{"formula": "Ni4CaBaGe2(11-20) slab", "sg": "P-6m2", "case": "10.2 Å film", "xc": "PBEsol", "theoretical E_g [eV]": 0.00}
{"formula": "Pb4CaS5(100) slab", "sg": "Immm", "case": "8.3 Å film", "xc": "HSE06", "theoretical E_g [eV]": 2.28}
{"formula": "Pd2LaMg2(100) slab", "sg": "I4/mmm", "case": "6.2 Å film", "xc": "HSE06", "theoretical E_g [eV]": 0.00}
{"formula": "Al5Co4Nb", "sg": "P4/mmm", "xc": "HSE06", "theoretical E_g [eV]": 0.00}
{"formula": "Ti6C5", "case": "slab model of the (110) surface, about 9 Å thick", "xc": "HISS", "theoretical E_g [eV]": 0.00}
{"formula": "Ni4LaCaGe2(11-20) slab", "sg": "P-6m2", "case": "10.2 Å film", "xc": "PBEsol", "theoretical E_g [eV]": 0.00}
{"formula": "ZnInF6", "sg": "R-3", "case": "(11-20) surface, 13.2 Å film", "xc": "HSE06", "theoretical E_g [eV]": 0.00}
{"formula": "α-dimagnesium tricarbide", "xc": "LDA", "theoretical E_g [eV]": 1.60}
{"formula": "RuAs3", "sg": "P-1", "case": "(001) surface, 19.3 Å film", "xc": "N12-SX", "theoretical E_g [eV]": 0.00}
{"formula": "CaBa3", "sg": "P4/mmm", "xc": "HSE06", "theoretical E_g [eV]": 0.00}
{"formula": "WGaInO6(100) slab", "sg": "P-42_1m", "case": "7.0 Å film", "xc": "HSE06", "remark": "doubtful: the cells may differ in a second way, such as a distortion that only some of them made, so their differences needn't come from the stated change", "theoretical E_g [eV]": 4.06}
{"formula": "CsRbTlBi", "sg": "Imm2", "case": "(010) surface, 15.7 Å film", "xc": "HISS", "theoretical E_g [eV]": 0.36}
{"formula": "Ba4Rb3CsAs2Sb2", "sg": "I4mm", "xc": "evGW0@r²SCAN", "theoretical E_g [eV]": 1.60}
{"formula": "caesium dihydrogen phosphate (CsH2PO4)", "sg": "Fdd2", "xc": "HSE06", "theoretical E_g [eV]": 6.95}
{"formula": "SnCu2Sc2", "sg": "Cmmm", "xc": "HISS", "theoretical E_g [eV]": 0.00}
{"formula": "TaFe2Pt", "sg": "I-4m2", "case": "(100) surface, 5.6 Å film", "xc": "r²SCAN", "theoretical E_g [eV]": 0.00}
{"formula": "K2NaRhF6", "sg": "Fm-3m", "case": "(110) surface, 8.9 Å film", "xc": "HSE06", "theoretical E_g [eV]": 4.07}
{"formula": "CuSc2S2Te2O14", "sg": "P-1", "xc": "PBEsol", "remark": "doubtful: a reported test of magnetic order or of stability may not show what is said of it", "theoretical E_g [eV]": 0.77}
{"formula": "ScSb3Se4Te2", "sg": "Pm", "xc": "r²SCAN+D3(BJ)-ATM+SOC", "theoretical E_g [eV]": 0.66}
{"formula": "Cu8Si(100) slab", "sg": "I4/mmm", "case": "15.0 Å film", "xc": "HSE12", "theoretical E_g [eV]": 0.00}
{"formula": "Al4Mg4CaSrN8", "sg": "P1", "xc": "DD-RSH-CAM", "theoretical E_g [eV]": 4.04}
{"formula": "Ir2Mo(100) slab", "sg": "Pnma", "case": "7.1 Å film", "xc": "HSEsol", "theoretical E_g [eV]": 0.00}
{"formula": "ZnTiO3", "sg": "P-1", "case": "(010) surface, 9.7 Å film", "xc": "PBEsol", "theoretical E_g [eV]": 3.27, "lab value": "bulk ZnTiO3 (R-3): band gap = 3.1 eV"}
{"formula": "PbNiF6", "sg": "R-3", "xc": "LDA", "theoretical E_g [eV]": 0.25}
{"formula": "BiLuO4", "sg": "C2/c", "xc": "HSEsol+SOC", "theoretical E_g [eV]": 2.25}
{"formula": "RuY6Sb2", "sg": "P-62m", "xc": "HSE12s", "theoretical E_g [eV]": 0.00}
{"formula": "Zr4Pt2NiPd", "sg": "Pm", "xc": "HSE06", "theoretical E_g [eV]": 0.00}
{"formula": "NiZrGe(10-10) slab", "sg": "P6_3mc", "case": "14.1 Å film", "xc": "HSE06", "theoretical E_g [eV]": 0.00}
{"formula": "Sc2ZrGa2", "case": "(101) film, about 12 Å thick (on the ordered crystal's own axes)", "xc": "HISS", "theoretical E_g [eV]": 0.00}
{"formula": "silver antimony disulfide (AgSbS2)", "sg": "P2/c", "case": "(001) facet, 16.2 Å film", "xc": "HSE06", "theoretical E_g [eV]": 1.52, "lab value": "bulk AgSbS2 (miargyrite, monoclinic, Cc): band gap = 1.72 eV (powder, diffuse reflectance spectroscopy)"}
{"formula": "LaScO2S", "sg": "Cmcm", "xc": "MN12-SX", "theoretical E_g [eV]": 3.56}
{"formula": "GaAl4P2As3", "sg": "Imm2", "case": "(100) surface, 7.9 Å film", "xc": "HSE06", "theoretical E_g [eV]": 1.86}